Simulation summary

DFT (PBEsol) run on Y3Pt2Ni (No. 11) finished: mean atomic volume = 21 Å³/atom
DFT (PBEsol) run on ScMnGe (Pnma) (remark: not the ground state) finished: mean atomic volume = 16 Å³/atom
DFT (LDA) run on Y3ZnAg2 (No. 164) finished: mean atomic volume = 22 Å³/atom
DFT (PBEsol) run on FeSeS (No. 14) finished: mean atomic volume = 14 Å³/atom
SevenNet-0+D3(BJ) (machine-learned potential) run on Sn3S2Se4 (No. 12) finished: mean atomic volume = 24 Å³/atom
r²SCAN+rVV10 run on Pb2Sn6Se7S (No. 8) finished: mean atomic volume = 27 Å³/atom
DFT (r2SCAN) run on V5Ir (No. 65) finished: mean atomic volume = 13 Å³/atom
hybrid DFT (HSE06) run on SrCa3Ge2O8 (No. 38) finished: mean atomic volume = 12 Å³/atom
r²SCAN+D3(BJ) run on Bi2Te3 (No. 160) finished: mean atomic volume = 35 Å³/atom; vs measured: Bi2Te3 (R-3m): volume 33.95 Å³/atom (diffraction)
DFT (r2SCAN) run on AuCuGa2O4 (No. 187) finished: mean atomic volume = 11 Å³/atom
DFT (PBEsol) run on Pt2Pd10AsP (No. 139) finished: mean atomic volume = 15 Å³/atom
DFT (PBEsol) run on In6BiSb2Se3 (C2/m) finished: mean atomic volume = 26 Å³/atom